Computed values

DFT (r2SCAN) predicts that Au2CdSiS4 [I-42m] has a cell volume per atom of 21.9 A^3/atom.
DFT-PBEsol predicts that SrSnP<sub>2</sub>O<sub>8</sub> [C2/m] has a cell volume per atom of 13.3 A^3/atom. In experiments on SrSnP2O8 (C2/c), the volume is 13.23 Å³/atom (293 K, diffraction).
PET-MAD-S 1.6 (machine-learned potential) gives MgZn2Se3 [P63mc] a cell volume per atom of 23.9 A^3/atom.
DFT (LDA) gives RbSrCO<sub>3</sub>F [P-6m2] (+1% (10-10) biaxial strain) a cell volume per atom of 15.7 A^3/atom. When unstrained RbSrCO3F (P-6m2) is measured, the volume is 16.65 Å³/atom (293 K, diffraction).
HSEsol+SOC predicts that Sc<sub>6</sub>Sn<sub>2</sub>SiTe<sub>3</sub> [C2/m] (external pressure of 1.5 GPa) has a cell volume per atom of 23.5 A^3/atom.
hybrid DFT (HSE06) predicts that NbRuCo<sub>2</sub> [P4/mmm] has a cell volume per atom of 12.5 A^3/atom.
DFT (r2SCAN) predicts that Ga<sub>3</sub>BP<sub>4</sub> [R3m] has a cell volume per atom of 18.1 A^3/atom.
DFT-PBEsol predicts that TiCuAl [P6<sub>3</sub>/mmc] has a cell volume per atom of 14.3 A^3/atom.